Simulation summary

tetragonal barium iron niobate (P4/mmm), input structure: Amm2 (No. 38); SCAN; computed band gap E_g: 0.00 eV
trigonal PPdPtSb (P3m1); PBEsol; computed band gap E_g: 0.00 eV
trigonal C4Cr3Ta3 (P3m1); PBEsol; computed band gap E_g: 0.00 eV
tetragonal As2Ga3P (I-4m2); GW (G0W0@PBE); computed band gap E_g: 1.82 eV
trigonal AsGaInSb (P3m1), under biaxial strain of +1.6% in the (10-10) plane, other dimensions fixed; PBE+D3(BJ); computed band gap E_g: 0.00 eV
InTe (P63/mmc); GW (G0W0@PBE) (remark: doubtful: the step to a band edge, which was taken from another method's bands, may not hold here); computed band gap E_g: 0.67 eV; vs experiment: InTe (P63/mmc): band gap 1.8 eV (film, 2 layers, scanning tunnelling spectroscopy)
monoclinic BaClP (Cc), (001) in-plane biaxial strain of -1%; GLLB-SC; computed band gap E_g: 1.92 eV
rhombohedral CdCuSSe (R3m); AM05; computed band gap E_g: 0.00 eV
monoclinic Al2As3BiGa2 (Pm), +1% axial strain in the [100] direction; PBE+D3(BJ); computed band gap E_g: 0.00 eV
hexagonal Mg5O6Zn (P-6m2); HSE06@PBE; computed band gap E_g: 4.46 eV
tetragonal Cs2NbO6Sb (P4/mmm); SCAN; computed band gap E_g: 0.00 eV
trigonal CdMgO4Zn2 (P3m1), (0001) in-plane biaxial strain of -1.5%; HSE06@PBE; computed band gap E_g: 1.89 eV
monoclinic CdMnSe2 (Pm); PBEsol; computed band gap E_g: 0.82 eV
hexagonal Mo3NbS6Se6W2 (P-62m), ε = +3% along [0001], all other strain components zero; rev-vdW-DF2; computed band gap E_g: 0.00 eV
paraelectric LiNbO3 (R-3c); GW (G0W0@PBE); computed band gap E_g: 3.63 eV; vs experiment: LiNbO3 (trigonal, R3c): band gap 4.0 eV
monoclinic PtZnZr4 (C2/m), +1% axial strain in the [100] direction; WC; computed band gap E_g: 0.00 eV